{"formula": "Cd2Mg2SeTe3", "sg": "P3m1, trigonal", "xc": "PET-OMAD-S (machine-learned potential)", "volume [Å³/atom]": 32.0}
{"formula": "GaPSSe3", "sg": "P1", "xc": "PBE0", "volume [Å³/atom]": 26.1}
{"formula": "Ba4P2O", "sg": "Cmce, orthorhombic", "case": "biaxial ε_∥ = -1%, (001) plane", "xc": "hybrid DFT (HSE06)", "volume [Å³/atom]": 31.4}
{"formula": "rock-salt ZnO", "case": "biaxial ε_∥ = -0.75%, (110) plane", "xc": "PET-OMAD-S (machine-learned potential)", "volume [Å³/atom]": 9.6, "experimental value": "unstrained ZnO (P63mc): volume 11.90 Å³/atom (298 K, diffraction)"}